Computed values

Calculations on an isolated sheet of At2 C1 Lu2 in #164 (2 monolayers) with HSE06+D3 yield a calculated smallest direct gap of 1.782 eV.
Calculations on a (010)-oriented slab of Ag2 F4 Pd1 (roughly 9 angstroms thick, using the ordered phase's crystallographic axes, outermost fluorine atoms replaced by chlorine) with BLYP yield a calculated smallest direct gap of 1.250 eV.
Calculations on the (11-20) surface of O6 Sb1 Te1 Tl1 in #149 (film 5.3 angstroms in thickness) with HISS yield a calculated smallest direct gap of 4.029 eV.
With PBEsol+U, we obtain for the (0001) surface of Ce1 Cl6 Cs2 in #164 (film 18.0 angstroms in thickness) a calculated smallest direct gap of 2.379 eV.
In the lab, Cd1 S1 (P63mc) shows a band gap of 2.42 eV. Calculations on Cd1 S1 in #136 with HSE06 yield a calculated smallest direct gap of 2.267 eV.
With HSE06, we obtain for the (11-20) surface of Al1 Ge2 Mg1 Y1 in #156 (film 8.5 angstroms in thickness) a calculated smallest direct gap of 0.735 eV.
With MS0, we obtain for the (001) surface of Bi2SSe2 in Pnma (17.3 Å film) a calculated smallest direct gap of 1.408 eV.
Calculations on the (0 1 0) surface of Cd4 Hg1 Se1 Te4 in #8 (film 6.8 angstroms in thickness) with HLE16 yield a calculated smallest direct gap of 2.042 eV.
Calculations on the (010) surface of Cs2CaCd2S4 in C2/m (8.4 Å film) with HSE12 yield a calculated smallest direct gap of 2.701 eV.
With r2SCAN+D3(BJ), we obtain for Ag2 Ba2 Se5 Th1 in #12 a calculated smallest direct gap of 1.595 eV.
Calculations on the (11-20) surface of KLaS2 in R-3m (12.7 Å film) with mBEEF yield a calculated smallest direct gap of 2.951 eV.
With r²SCAN, we obtain for the (1 1 0) surface of half-Heusler LiGaSi (film 4.1 angstroms in thickness) (remark: doubtful: the gap is so narrow that the bands may be crossed or inverted) a calculated smallest direct gap of 0.770 eV.